{"compound": "rutile-type VF₂", "system": "(001) biaxial strain, ε = +0.5%", "method": "MACE-MPA-0 (machine-learned potential)", "remark": "without LO-TO splitting", "top optical phonon [cm-1]": 420}
{"compound": "L12 NiAu₃", "method": "PBE", "remark": "without LO-TO splitting", "top optical phonon [cm-1]": 161}
{"compound": "Zr₂HfSiO₈", "space_group": "Amm2", "method": "MACE-MPA-0 (machine-learned potential)", "remark": "without LO-TO splitting", "top optical phonon [cm-1]": 824}
{"compound": "SiC", "space_group": "P3m1", "system": "+3% uniaxial strain parallel to [0001]", "method": "PBEsol", "remark": "without LO-TO splitting", "top optical phonon [cm-1]": 873, "measured": "unstrained SiC (3C (zinc blende), F-43m): highest zone-centre phonon 797.5 cm⁻¹ (292 K, FTIR reflectance)"}
{"compound": "galena (PbS)", "space_group": "Fm-3m", "system": "+1.2% shear strain between [001] and [110]", "method": "PET-MAD-S 1.6 (machine-learned potential)", "remark": "without LO-TO splitting", "top optical phonon [cm-1]": 76, "measured": "unstrained PbS (Fm-3m): highest zone-centre phonon 65.04 cm⁻¹ (300 K, zone-centre TO phonon)"}
{"compound": "CdKI₃", "space_group": "Pm3̄m", "system": "under 8 GPa", "method": "r2SCAN", "remark": "without LO-TO splitting", "top optical phonon [cm-1]": 205}
{"compound": "rock-salt TlBr", "system": "+1.2% uniaxial strain parallel to [001]", "method": "PBEsol", "remark": "without LO-TO splitting", "top optical phonon [cm-1]": 60, "measured": "unstrained TlBr (Pm-3m): zone-centre TO phonon 43 cm⁻¹ (infrared reflectivity oscillator fit)"}
{"compound": "nantokite (CuCl)", "system": "+3% uniaxial strain parallel to [110]", "method": "GFN1-xTB (tight binding)", "remark": "without LO-TO splitting", "top optical phonon [cm-1]": 220, "measured": "unstrained CuCl (F-43m): highest zone-centre phonon 173 cm⁻¹ (single crystal, 80 K, Raman)"}
{"compound": "ordered PbSe₀.₅Te₀.₅", "space_group": "R3̄m", "system": "(0001) biaxial strain, ε = +1%", "method": "PBEsol", "remark": "without LO-TO splitting", "top optical phonon [cm-1]": 121}
{"compound": "CoMo₃", "space_group": "Pm3̄n", "method": "PET-OMat-S (machine-learned potential)", "remark": "without LO-TO splitting", "top optical phonon [cm-1]": 290}
{"compound": "NiZnSe2", "space_group": "R-3m", "system": "-1.6% biaxial strain in the (0001) plane", "method": "PET-OMat-S (machine-learned potential)", "remark": "without LO-TO splitting", "top optical phonon [cm-1]": 209}
{"compound": "PbLi₂NAs", "space_group": "P4/mmm", "system": "(001) biaxial strain, ε = +0.5%", "method": "optB88-vdW", "remark": "without LO-TO splitting", "top optical phonon [cm-1]": 523}